BaRh2B2 (I4/mmm): theory against experiment

Lattice constant a: calculated: DFT (PBE) 3.928 Å; r2SCAN meta-GGA 3.911 Å | expt.: 3.915 Å (diffraction)
Volume: calculated: r2SCANh 17.44 Å³/atom; DFT-LDA 16.59 Å³/atom; DFT (PBEsol) 16.98 Å³/atom; r2SCAN meta-GGA 17.49 Å³/atom; MACE-MPA-0 (machine-learned potential) 18.07 Å³/atom; r2SCAN+rVV10 17.26 Å³/atom; MS-PBEl 17.54 Å³/atom; PET-OMat-S (machine-learned potential) 17.86 Å³/atom; vdW-DF-cx 17 Å³/atom; DFT (PBE) 17.66 Å³/atom | expt.: 17.24 Å³/atom (diffraction)
Lattice constant c: calculated: r2SCAN meta-GGA 11.43 Å; DFT (PBE) 11.44 Å | expt.: 11.25 Å